Computed values

CuTaS3 (space group Pnma, orthorhombic) (+1.5% biaxial strain in the (001) plane) was studied in WC, where its calculated minimum direct band gap equals 0.558 eV. As measured, unstrained CuTaS3 (Pnma) has a band gap of 1.24 eV (photoluminescence).
Within r²SCAN+rVV10, CdSn5O6 (space group Cm, monoclinic) (remark: doubtful: it includes the strain energy of another functional's geometry) is found to have a formation energy of -1.43 eV atom⁻¹.
Within GGA-PBEsol, FeCr2S4 (space group Fd-3m, cubic) (+2.4% uniaxial strain along [110]) is found to have a total magnetic moment per atom of 0.29 μB/atom. In the lab, unstrained FeCr2S4 (spinel, Fd-3m) shows a saturation moment per atom of 0.214 μB.
Within GGA-PBEsol, FeMoPBi (space group P3m1) is found to have a crystallographic density D_x of 10.05 g cm⁻³, an average nearest-neighbor distance ⟨d_NN⟩ of 2.418 Å, a lattice parameter along the a axis of 3.305 Å, a unit-cell parameter c of 6.846 Å and a mean Bi-site bond distance (CN = 6) of 2.816 Å.
Within GGA-PBE, Co2ZrSi2 (space group I4/mmm, tetragonal) is found to have a density of states within about 0.2 eV of the Fermi energy of 0.532 states/eV per atom, a Drude plasma energy ħω_p averaged over directions of 4.301 eV, a ħω_p,ab of 3.595 eV, a free-carrier plasma energy in the c direction of 5.445 eV, a product of resistivity and electron mean free path, averaged over directions of 12.59 10⁻¹⁶ Ω m² and a basal-plane ρλ of 16.66 10⁻¹⁶ Ω m².
chalcopyrite CuAlS2 (space group I-42d, tetragonal) was studied in LDA, where its effective mass of electrons equals 0.19 m_0. When CuAlS2 (I-42d) is measured, the electron mass is 0.12 m_e (single crystal, exciton reflectivity analysis).
Within GGA-PBE, Mn3AsC (space group Pm-3m, cubic) (remark: not the ground state) is found to have a density of states within about 0.2 eV of the Fermi energy of 0.860 states/eV per atom, a near-E_F spin polarization of 19.48 % and a highest spin moment of any atom of 1.032 μ_B.
CsAlSeTe (space group Fmmm, orthorhombic) (-1.5% uniaxial strain along [010]) was studied in optB88-vdW, where its cell volume per atom equals 34.2 Å³/atom.
Cu2CdZnO4 (space group Pm, monoclinic) was studied in MACE-MPA-0 (machine-learned potential), where its min. optical phonon freq. at Γ (imag. as negative) equals 51.93 cm^-1.
Mn2FeCo (space group P4/mmm) (-1% uniaxial strain along [001]) was studied in SCAN, where its total magnetic moment per atom equals 1.79 μB/atom.
Within PET-MAD-S 1.6 (machine-learned potential), InAlAsSb (space group Pmm2, orthorhombic) is found to have a formation energy of -0.33 eV atom⁻¹.
Within LDA, RuNi3Si4 (space group Pm) is found to have a density of states within about 0.2 eV of the Fermi energy of 0.231 states/eV per atom.
MnTe (space group P63/mmc, hexagonal) (at 4 GPa) was studied in HSE, where its total magnetic moment per atom equals 0.00 μB/atom.
Within GGA-PBEsol, rhombohedral GeTe (-1% biaxial strain in the (11-20) plane) is found to have a lattice parameter along the a axis of 4.137 Å, a unit-cell parameter c of 10.38 Å, a crystallographic density D_x of 6.439 g cm⁻³, an average nearest-neighbor distance ⟨d_NN⟩ of 2.817 Å, a smallest first-neighbour distance of tellurium of 2.817 Å and a longest center-to-vertex distance in the Te coordination polyhedron of 3.107 Å. Experimentally, unstrained GeTe (R3m) has a density of 6.14 g/cm³. Experimentally, unstrained GeTe (rhombohedral, R3m) has a = 4.156, c = 10.663 Å (hexagonal axes).
SiSn (space group R-3m, rhombohedral) was studied in optB88-vdW, where its arithmetic mean of the Voigt and Reuss shear moduli equals 36.33 GPa, its VRH Young's modulus equals 88.11 GPa, its elastic constant C11 equals 106.1 GPa, its elastic constant C12 equals 27.44 GPa and its elastic constant C13 equals 20.29 GPa.
Within PET-OMAD-S (machine-learned potential), ScInAl2O6 (space group R3, rhombohedral) (-1% biaxial strain in the (0001) plane) is found to have a cell volume per atom of 9.9 Å³/atom.